Simulation summary

## AcPSb in P4/nmm
r²SCAN results
heat of formation: -0.9 eV atom⁻¹

## KVBr3 in R-3c
r²SCAN+U+rVV10 results
net spin moment: 0.0 μ_B/atom

## Pb2(SO4)F2 in C2/m
r²SCAN+rVV10 results
mean atomic volume: 16 Å^3/atom
experiment: Pb2(SO4)F2 (C2/c): volume 14.53 Å³/atom (diffraction)

## P$_{4}$Rh$_{6}$Sc in P$\bar{6}$
r²SCAN results
net spin moment: 0.0 μ_B/atom

## BiTeI in P3m1
HSE06+D3 results
mean atomic volume: 36 Å^3/atom

## CuGaP$_{4}$Si$_{2}$ in I$\bar{4}$2m
HSE06+D3 results
heat of formation: -0.3 eV atom⁻¹

## F$_{5}$HfTl in Amm2
r²SCAN results
heat of formation: -3.3 eV atom⁻¹

## Na2TiWO4 in Pmma
r²SCAN results
net spin moment: 0.0 μ_B/atom

## Cs2ZnSi2P4 in C222
r²SCAN+rVV10 results
mean atomic volume: 24 Å^3/atom

## MgHfS3 in Fddd
r²SCAN results
net spin moment: 0.0 μ_B/atom

## Lu2Mn3Fe in R-3m
r²SCAN results
mean atomic volume: 18 Å^3/atom

## AuRbSe$_{3}$ in C2/c
r²SCAN+rVV10 results
heat of formation: -0.5 eV atom⁻¹

## Ba2CaAl3Ge3 in P-31m
r²SCAN results
formation energy ΔE$_{cp}$ relative to the most competing phases: 37 meV/atom

## Ga$_{2}$LaSn$_{2}$ in P4/nmm
GGA-PBE results
calculated energy band gap: 0.0 eV

## CdF$_{6}$Zr in Fm$\bar{3}$m
PBE0 results
E$_{g}$ (PBE0): 8.97 eV

## huebnerite MnO$_{4}$W
HSE results
calculated smallest valence-to-conduction band separation at the same k-point: 3.63 eV
ρ: 7.23 g/cm^3
experiment: density 7.12 g/cm³ (huebnerite)

## Cl$_{6}$Cs$_{3}$Ga in F$\bar{4}$3m
r²SCAN results
heat of formation: -1.9 eV atom⁻¹

## ThMn2Al2 in I4/mmm
r²SCAN results
largest site-resolved magnetic moment: 3.72 μB
magnetization: 0.00 T
abs((N_↑ − N_↓)/(N_↑ + N_↓)) at E$_{F}$: 0.0 %
energy change from FM to the most stable non-FM ordering: -182 meV per magnetic atom

## Co$_{5}$LuPd$_{4}$ in I4/mmm
r²SCAN results
remark: the magnetic order is undecided
net spin moment: 1.0 μ_B/atom

## CuNbS$_{3}$ in C2/m
r²SCAN+rVV10 results
mean atomic volume: 20 Å^3/atom

## BaBi$_{2}$S$_{5}$Sn in Cmcm
r²SCAN results
calculated energy band gap: 0.7 eV

## F$_{5}$Hg$_{4}$Na in I4/mmm
r²SCAN results
mean atomic volume: 17 Å^3/atom

## Al$_{3}$Os$_{3}$Si$_{4}$ in Im$\bar{3}$m
GGA-PBE results
mean atomic volume: 16 Å^3/atom

## Y2MnCoSi2 in P4/nmm
r²SCAN results
ρ: 5.26 g/cm^3
E$_{coh}$: 4.94 eV atom⁻¹
N(E$_{F}$): 0.457 per eV per atom

## Cr$_{2}$S$_{2}$Se in P$\bar{1}$
r²SCAN results
heat of formation: -1.0 eV atom⁻¹

## HfMn$_{5}$Rh$_{6}$ in C2/m
r²SCAN results
net spin moment: 1.8 μ_B/atom

## GaSe in C2/m
HSE06+D3 results
calculated smallest valence-to-conduction band separation at the same k-point: 2.47 eV
ρ: 4.73 g/cm^3
experiment: GaSe (phase not stated): smallest direct gap 2.13 eV (single crystal, 10 K, direct, at zone centre, n=1 exciton energy plus binding energy, excitonic reflection spectrum), density 5 g/cm³

## KFeSiO4 in P63
r²SCAN+U+rVV10 results
mean atomic volume: 15 Å^3/atom

## BrF$_{5}$Nb$_{2}$O$_{2}$ in P1
r²SCAN+rVV10 results
mean atomic volume: 16 Å^3/atom

## Ni$_{6}$Pa$_{8}$Sn in R$\bar{3}$
r²SCAN results
modulus of rigidity: 35 GPa
Young's modulus: 95 GPa

## VTcF7 in P4/m
r²SCAN+U results
ρ: 2.96 g/cm^3

## CsLu$_{3}$O$_{5}$ in Pmmm
HSE results
calculated energy band gap: 5.4 eV